DFT results

[rSCAN] HfNiGe (space group F-43m, No. 216): atomic volume = 16.4 Å3/atom
[MACE-MPA-0 (machine-learned potential)] RbO2 (space group I4/mmm, No. 139): isotropic shear modulus μ (Hill approximation) = 8.66 GPa, Young's modulus (Voigt–Reuss–Hill average) = 22.67 GPa, second-order elastic constant C11 = 29.73 GPa, second-order elastic constant C12 = 17.69 GPa, second-order elastic constant C13 = 6.77 GPa, second-order elastic constant C33 = 58.55 GPa
[DFT (r2SCAN)] NbAlC2 (space group P3m1): second-order elastic constant C33 = 109.3 GPa, second-order elastic constant C44 = 111.5 GPa, direction-averaged Drude plasma frequency = 1.961 eV, unscreened plasma energy in the basal plane = 2.009 eV, Drude plasma energy ħω_p along the c axis = 1.861 eV, (ρλ)_avg over directions = 53.36 10⁻¹⁶ Ω m²
[DFT (PBEsol)] TiPd2 (space group I4/mmm, No. 139): calculated density = 9.690 g/cc, mean nearest-neighbour (NN) spacing = 2.652 Å, lattice parameter along the a axis = 3.225 Å, cell parameter along the c axis = 8.590 Å, ⟨d⟩ from the Pd site to its 8 NNs = 2.706 Å [lab value: a = 3.24, c = 8.48 Å (MoSi2 type)]
[DFT (PBEsol)] matlockite-type SrFBr: second-order elastic constant C33 = 51.55 GPa, second-order elastic constant C44 = 28.03 GPa, νH = 0.280, longitudinal wave speed cL in a polycrystal = 3.991 km/s, polycrystalline shear wave velocity = 2.204 km/s, elastic Debye temperature θD = 263.9 K [lab value: C33 53.3 GPa]
[DFT (r2SCAN)] LaRu2P2 (space group I4/mmm, No. 139): atomic volume = 17.8 Å3/atom
[DFT (PBEsol)] Nb2VCN2 (space group P-6m2, No. 187): calculated density = 7.563 g/cc, mean nearest-neighbour (NN) spacing = 2.150 Å, lattice parameter along the a axis = 2.902 Å, cell parameter along the c axis = 8.331 Å, ⟨d⟩ from the V site to its 6 NNs = 2.098 Å
[PET-OMAD-S (machine-learned potential)] Li4BrCl3 (space group Pm-3m): polycrystalline shear wave velocity = 2.889 km/s, elastic Debye temperature θD = 369.3 K
[GW (G0W0 from PBE)] CaMg2Bi2 (space group P-3m1, No. 164): calculated energy gap = 1.11 eV
[PET-OMat-S (machine-learned potential)] TiNbCN (space group P3m1, No. 156): compression modulus = 250 GPa
[PET-OMat-S (machine-learned potential)] SrRh2 (space group Fd-3m): atomic volume = 19.5 Å3/atom
[DFT (PBEsol)] Ba2N (space group R-3m, No. 166), biaxially strained by +2% in the (0001) plane (remark: without LO-TO splitting): highest-frequency Γ mode without LO–TO splitting = 308 1/cm